Simulation summary

At the DFT (PBEsol) level, trigonal AlGaN₂ (aluminum gallium nitride) (space group P3m1) shows a ΔH_f of -1.02 eV/atom.

According to DFT (PBEsol), cubic MgZn₁₃ intermetallic (space group Fm3̄c) has a density ρ of 6.735 g cm⁻³, an average nearest-neighbor distance of 2.576 angstrom, a lattice constant a of 11.99 angstrom and a mean bond length between the Mg site and its 24 nearest neighbours of 3.480 angstrom.

At the Tersoff (force field) level, SiGe (space group Pmna) (+3% shear strain between [100] and [010]) shows a ΔE vs. the undeformed cell of 2.407 meV/atom and a shearing stress of 1.200 GPa.

At the DFT (PBEsol) level, CoNbO4 (space group Cmmm) (at 15 GPa) shows an average volume per atom of 9.5 Å³ per atom. Experiment gives CoNbO4 (C2/m) at ambient pressure a volume of 11.76 Å³/atom (diffraction).

According to DFT (PBEsol), rhombohedral Ga₃AlAs₄ (gallium aluminum arsenide) (space group R3m) has a lattice constant a of 4.008 angstrom, a c-axis lattice parameter of 39.25 angstrom, a density ρ of 4.889 g cm⁻³, an average nearest-neighbor distance of 2.452 angstrom, a shortest As–neighbor distance in the first coordination shell of 2.450 angstrom and a d_max from As to its first coordination shell of 2.461 angstrom.

At the DFT (PBE) level, a freestanding sheet of tin(II) selenide (SnSe) shows an electron affinity (EA) of 3.40 eV.

According to DFT (PBEsol), monoclinic V₃Mn₃Sn₂ intermetallic (space group Pm) (uniaxially strained by -1% along [010]) has a lattice constant a of 5.320 angstrom, a b lattice parameter of 4.220 angstrom, a c-axis lattice parameter of 5.424 angstrom, a density ρ of 8.255 g cm⁻³, an average nearest-neighbor distance of 2.420 angstrom and a shortest V–neighbor distance in the first coordination shell of 2.257 angstrom.

According to r2SCAN meta-GGA, tetragonal TaSbS₅ (space group I4mm) has a ΔH_f of -0.23 eV/atom.

According to MACE-MPA-0 (machine-learned potential), hexagonal Y₂InGaO₆ (yttrium indium gallium oxide) (space group P6̄m2) (uniaxially strained by -1% along [112̄0]) has a ΔE vs. the undeformed cell of 0.604 meV/atom and a uniaxial tensile stress (negative in compression) of -1.412 GPa.

According to r2SCAN meta-GGA, trigonal GaInAl₂O₆ (gallium indium aluminum oxide) (space group P3̄m1) has a directionally averaged hole effective mass (harmonic mean) of 1.494 m_e.

According to DFT (PBEsol), cubic H₄NBr (space group P4̄3m) has a Poisson's ratio (Hill) of 0.271, an aggregate compressional wave velocity V_P of 3.946 km s⁻¹, a transverse sound velocity v_t of the polycrystalline aggregate of 2.212 km s⁻¹ and a θ_D from elastic constants of 336.4 K. Measurements on H4NBr (solid, Pm-3m) find a Debye temperature of 223 K.

According to DFT (PBE), cubic GaAl₃N₄ (gallium aluminum nitride) (space group P4̄3m) (-3% (001) biaxial strain) has a ΔE vs. the undeformed cell of 18.22 meV/atom and a mean biaxial stress (tension positive) of -8.995 GPa.